{"compound": "ZrSiC2", "space_group": "P3m1", "system": "P3m1 order with 38% unlike pairs", "method": "rSCAN", "remark": "doubtful: it includes the strain energy of another functional's geometry", "E − E(P63mc ordering) [meV/atom]": -11.23}
{"compound": "trigonal Hg2Zn2S3Te", "space_group": "P3m1", "method": "DFT (PBE)", "formation energy from the elements [eV atom⁻¹]": -0.34}
{"compound": "tetragonal KInHf2O6", "space_group": "P4/mmm", "system": "under 2.5 GPa", "method": "DFT (PBEsol)", "remark": "doubtful: the gap is so narrow that the bands may be crossed or inverted", "theoretical minimum direct band gap [eV]": 0.376}
{"compound": "Pb2TiHfO6", "space_group": "Pmm2", "system": "-3% biaxial strain in the (001) plane, other dimensions held", "method": "DFT (LDA)", "total energy per atom referenced to zero strain [meV/atom]": 30.98, "average in-plane normal stress (+ tensile, − compressive) [GPa]": -13.13}
{"compound": "orthorhombic Ti3VO8", "space_group": "C222", "method": "DFT (PBEsol)", "formation energy from the elements [eV atom⁻¹]": -2.89}
{"compound": "orthorhombic SiGeO4", "space_group": "Cmmm", "system": "-2.25% equibiaxial strain in (001)", "method": "HSE06@PBE", "theoretical minimum direct band gap [eV]": 5.406}
{"compound": "InBN2", "space_group": "R3", "system": "at 10 GPa", "method": "r2SCAN+D3(BJ)", "dilatation ΔV/V [%]": -9.239}
{"compound": "gallium arsenide (GaAs)", "system": "under uniaxial strain of +4.5% in the [110] direction, other dimensions fixed", "method": "DFT (PBE)", "softest optical mode frequency at q = 0 (negative if unstable) [1/cm]": 228.6}
{"compound": "scheelite-type zirconium silicate", "system": "-1% equibiaxial strain in (100)", "method": "WC", "theoretical minimum direct band gap [eV]": 4.288}
{"compound": "rhombohedral MgZnO2", "space_group": "R-3m", "method": "DFT (PBE)", "volume per atom [Å³ per atom]": 10.1}
{"compound": "baddeleyite-type hafnium oxide", "method": "DFT (PBEsol)", "average of the 7 shortest interatomic distances from the Hf site [Å]": 2.131}
{"compound": "VSnSe3S", "system": "isolated sheet, biaxial strain ε∥ = +0.8%", "method": "DFT (PBE)", "magnetic moment [Bohr magnetons per atom]": 0.14}
{"compound": "tetragonal LaMnGa2", "space_group": "P4/mmm", "system": "+1.2% equibiaxial strain in (001)", "method": "DFT (PBEsol)", "volume per atom [Å³ per atom]": 19.2}
{"compound": "cubic Al4SbP3", "space_group": "P-43m", "system": "uniaxial [001] strain of -1%", "method": "HSE06@PBE", "theoretical Eg [eV]": 1.17}
{"compound": "VInO3", "space_group": "R3c", "method": "CHGNet 0.3.0 (machine-learned potential)", "remark": "without LO-TO splitting", "ω_max(Γ) [1/cm]": 555}
{"compound": "cubic Sc2MnS4", "space_group": "Fd-3m", "system": "under uniaxial strain of +1.6% in the [001] direction, other dimensions fixed", "measured": "unstrained Sc2MnS4 (cubic spinel, Fd-3m): ordered moment = 5.27 μB (single crystal, for Mn, 1.38 K, single-crystal neutron diffraction refinement)", "method": "PW91", "maximum atom-resolved spin moment [μB]": 4.511}
{"compound": "CaLaFeTiO6", "space_group": "F-43m", "method": "MACE-MPA-0 (machine-learned potential)", "volume per atom [Å³ per atom]": 11.9}
{"compound": "WNbTe4", "system": "isolated sheet, biaxial strain ε∥ = +2%", "method": "CHGNet 0.3.0 (machine-learned potential)", "total energy per atom referenced to zero strain [meV/atom]": 2.923, "average in-plane stress (tensile positive) [N/m]": 0.593}
{"compound": "orthorhombic NbW3Se8", "space_group": "Imm2", "system": "under 6 GPa", "method": "GFN1-xTB (tight binding)", "average DOS within approximately ±0.4 eV of the Fermi level [states/eV per atom]": 0.306}
{"compound": "monoclinic GeSi3O8", "space_group": "C2", "system": "+1% equibiaxial strain in (001)", "method": "DFT (PBEsol)", "first-shell O bond distance (max.) [Å]": 1.762, "strain component in the direction normal to (001) [%]": 0.058}
{"compound": "trigonal Ag3AuI4", "space_group": "P3m1", "system": "-1.5% equibiaxial strain in (0001)", "method": "PBE0@PBE", "theoretical minimum direct band gap [eV]": 2.504}
{"compound": "Ga2Ni2Sn", "space_group": "P4/mbm", "method": "SevenNet-0 (machine-learned potential)", "elastic constant C44 [GPa]": 19.94, "Poisson's ratio (Hill)": 0.418, "speed of sound (longitudinal, polycrystalline) [km s⁻¹]": 4.216, "isotropic aggregate VS [km s⁻¹]": 1.578, "elastic Debye temperature θD [K]": 216.2}
{"compound": "rhombohedral AgCuCl2", "space_group": "R-3m", "system": "under 16 GPa", "method": "DFT (PBEsol)", "volume per atom [Å³ per atom]": 14.9}
{"compound": "cubic CdZnIn4O8", "space_group": "F-43m", "system": "uniaxial [001] strain of +0.75%", "method": "DFT (PBEsol)", "remark": "doubtful", "reciprocal of the direction-averaged inverse hole effective mass [m₀]": 2.646}
{"compound": "cubic FePb2TaO6", "space_group": "Fm-3m", "system": "+1% equibiaxial strain in (111)", "measured": "unstrained FePb2TaO6 (alloy, R3m): ordered moment = 3.08 μB (for Fe, 10 K, neutron powder diffraction)", "method": "DFT (PBEsol)", "remark": "doubtful", "maximum atom-resolved spin moment [μB]": 4.005, "total energy per atom referenced to zero strain [meV/atom]": -50.53}
{"compound": "cubic perovskite lead metastannate", "space_group": "Pm-3m", "system": "under 7.5 GPa", "measured": "PbSnO3 (Fd-3m) at ambient pressure: volume = 15.39 Å³/atom (diffraction)", "method": "DFT (PBEsol)", "volume per atom [Å³ per atom]": 12.9}
{"compound": "trigonal Ga8Se5S3", "space_group": "P3m1", "system": "+0.5% equibiaxial strain in (0001)", "method": "PBE+D3(BJ)", "total energy per atom referenced to zero strain [meV/atom]": 0.429, "average in-plane normal stress (+ tensile, − compressive) [GPa]": 0.580}
{"compound": "monoclinic CrMn2SbO6", "space_group": "P21/c", "method": "DFT (r2SCAN)", "magnetic moment [Bohr magnetons per atom]": 0.00}
{"compound": "trigonal Sc2GaN3", "space_group": "P-3m1", "system": "uniaxial [11-20] strain of -0.8%", "method": "PET-MAD-S 1.6 (machine-learned potential)", "softest optical mode frequency at q = 0 (negative if unstable) [1/cm]": 107.9}
{"compound": "orthorhombic SnPN3", "space_group": "Amm2", "method": "DFT (PBE)", "remark": "doubtful", "formation energy from the elements [eV atom⁻¹]": 0.07}
{"compound": "orthorhombic MgCoO2", "space_group": "Pmn21", "method": "DFT (PBE)", "remark": "not the ground state", "theoretical Eg [eV]": 0.38}
{"compound": "CdZn4O5", "space_group": "Cm", "method": "vdW-DF", "conduction-band effective mass [m₀]": 0.14}